Simulation summary

At the GGA-PBEsol level, Al2AsSb [P-4m2] (remark: doubtful) shows a mean electronic relative permittivity of 11.30, a mean lattice thermal conductivity at 300 K of 36.03 W/(m K), a lattice thermal conductivity across the c axis at 300 K of 38.07 W/(m K), a lattice thermal conductivity along the c axis at 300 K of 31.95 W/(m K), a mean lattice thermal conductivity at 300 K with a single isotope of each element of 36.65 W/(m K) and a long-wavelength refractive index (mean over directions) of 3.362.
According to PET-OMAD-S (machine-learned potential), tetragonal AlBN2 [P-4m2] (remark: without LO-TO splitting) has a highest zone-center phonon of 920 cm⁻¹.
According to WC, sulvanite-type Cu3NbSe4 has a computed band gap of 1.34 eV. Experimentally, it has a band gap of 2.13 eV (optical).
According to GGA-PBEsol, matlockite-type SrFBr [P4/nmm] (remark: without LO-TO splitting) has a highest zone-center phonon of 288 cm⁻¹.
At the GGA-PBEsol level, β-HgS (remark: doubtful) shows a mean linear thermal expansion coefficient at 300 K of 2.855 10⁻⁶/K. In experiments on it, the linear thermal expansion coefficient is 7.7 10⁻⁶/K (zincblende, 300 K).
At the PBE0@PBE level, ZnGeN2 [R-3m] shows a computed band gap of 2.62 eV. In experiments on ZnGeN2 (Pna21), the band gap is 3.2 eV.
At the GGA-PBEsol level, tetragonal ZnHgS2 [P-4m2] shows a volume of 22.1 Å³ per atom.
According to GGA-PBEsol, tetragonal ZrTaC2 [P4/nmm] (SL with (m, n) = (2, 2)) has a phonon-limited resistivity at 300 K of 22.2 μΩ cm.